First-principles data

According to PBEsol, face-centered cubic Zr has an atomic volume of 22.2 Å3/atom. Experiment gives Zr (Im-3m) a volume of 23.72 Å³/atom (diffraction).
At the PBEsol level, fcc Al (-1% uniaxial strain along [001]) shows an atomic volume of 16.1 Å3/atom. In the lab, unstrained Al (Fm-3m) shows a volume of 16.60 Å³/atom (diffraction).
At the PET-OMAD-S (machine-learned potential) level, O3-NaRhO2 shows an atomic volume of 10.7 Å3/atom. In experiments on it, the volume is 10.75 Å³/atom (diffraction).
According to PET-OMAD-S (machine-learned potential), BaAgTeF (P4/nmm, no. 129) has an atomic volume of 24.0 Å3/atom.
At the SevenNet-0 (machine-learned potential) level, HfVB2 (P4/mmm) shows an atomic volume of 12.3 Å3/atom.
According to LDA, SiC (P-6m2, no. 187) (-1% biaxial strain in the (0001) plane) has an atomic volume of 13.0 Å3/atom. In the lab, unstrained SiC (R3m) shows a volume of 10.33 Å³/atom (diffraction).
According to PBEsol, ScPbS2 (P4/mmm, no. 123) has an atomic volume of 21.6 Å3/atom.
According to PBE, C15 TaV2 (Fd-3m) (at 2 GPa) has an atomic volume of 15.0 Å3/atom. Experiment gives TaV2 (Fd-3m) at ambient pressure a volume of 15.29 Å³/atom (diffraction).
At the PET-OMAD-S (machine-learned potential) level, Ta2MoN3 (P-6m2, no. 187) shows an atomic volume of 10.4 Å3/atom.
At the PET-OMat-S (machine-learned potential) level, rhombohedral Al4C3 (R-3m) (-1.6% biaxial strain in the (0001) plane) shows an atomic volume of 11.3 Å3/atom. Experiment gives unstrained Al4C3 (R-3m) a volume of 11.42 Å³/atom (diffraction).
At the r²SCAN level, NbP (I41md) (at 12 GPa) shows an atomic volume of 15.1 Å3/atom.
According to AM05, B2 PdCu (Pm-3m, no. 221) has an atomic volume of 12.9 Å3/atom. Experimentally, it has a volume of 13.34 Å³/atom (diffraction).
According to PBEsol, ordered Ga0.5Al0.5N (R-3m, no. 166) (+0.8% uniaxial strain along [0001]) has an atomic volume of 8.9 Å3/atom.
According to PET-OMat-S (machine-learned potential), cubic perovskite CsCdF3 (Pm-3m, no. 221) has an atomic volume of 19.0 Å3/atom.
At the LDA level, InGa2AlAs4 (I-42m) shows an atomic volume of 23.3 Å3/atom.
According to LDA, LuRh3B (Pm-3m) has an atomic volume of 13.7 Å3/atom. When LuRh3B (Pm-3m) is measured, the volume is 13.99 Å³/atom (diffraction).
According to LDA, Mg3Sb2 (C2/m, no. 12) has an atomic volume of 24.9 Å3/atom. When Mg3Sb2 (P-3m1) is measured, the volume is 26.18 Å³/atom (diffraction).
According to LDA, delafossite CuGaO2 (R-3m) (+1% biaxial strain in the (0001) plane) has an atomic volume of 10.7 Å3/atom. Experimentally, unstrained CuGaO2 (R-3m) has a volume of 11.32 Å³/atom (diffraction).
At the PBEsol level, RuO2 (P42/mnm) shows an atomic volume of 10.3 Å3/atom. Measurements on RuO2 (P42/mnm) find a volume of 10.45 Å³/atom (diffraction).
According to MACE-MPA-0 (machine-learned potential), Hf3MoAl2N2 (P3m1, no. 156) has an atomic volume of 15.0 Å3/atom.
At the PET-OMAD-S (machine-learned potential) level, ordered Sn0.875Si0.125 (P-43m, no. 215) shows an atomic volume of 32.7 Å3/atom.
At the PET-OMAD-S (machine-learned potential) level, AlB2P2As (I-4m2, no. 119) (+0.5% uniaxial strain along [001]) shows an atomic volume of 15.0 Å3/atom.
According to PBE, hcp Hf (P63/mmc) (+2% biaxial strain in the (0001) plane) has an atomic volume of 23.2 Å3/atom. Experiment gives unstrained Hf (P63/mmc) a volume of 22.38 Å³/atom (diffraction).
At the PBEsol level, AuBaAs (P-6m2, no. 187) shows an atomic volume of 26.6 Å3/atom.
At the LDA level, In (I4/mmm, no. 139) shows an atomic volume of 25.0 Å3/atom. Experimentally, it has a volume of 26.02 Å³/atom (diffraction).
At the PBE level, AlB2-type MgB2 (P6/mmm, no. 191) shows an atomic volume of 9.6 Å3/atom. Experimentally, it has a volume of 9.68 Å³/atom (diffraction).
According to PBEsol, Sr5Pb3 (I4/mmm) has an atomic volume of 35.1 Å3/atom.
At the PBEsol level, Ba (Im-3m, no. 229) (at 1.5 GPa) shows an atomic volume of 50.8 Å3/atom. In the lab, Ba (Im-3m) at ambient pressure shows a volume of 62.50 Å³/atom (5 K, diffraction).
According to PET-OMat-S (machine-learned potential), GaBAs2 (R3m, no. 160) has an atomic volume of 18.7 Å3/atom.
At the PBEsol level, GeSi2 (I-4m2, no. 119) shows an atomic volume of 21.0 Å3/atom.
According to PBEsol, cubic double perovskite Ba2ZnWO6 (at 4 GPa) has an atomic volume of 12.9 Å3/atom. In the lab, Ba2ZnWO6 (Fm-3m) at ambient pressure shows a volume of 13.37 Å³/atom (diffraction).
According to LDA, SrPbMo2O8 (I-4) has an atomic volume of 13.9 Å3/atom.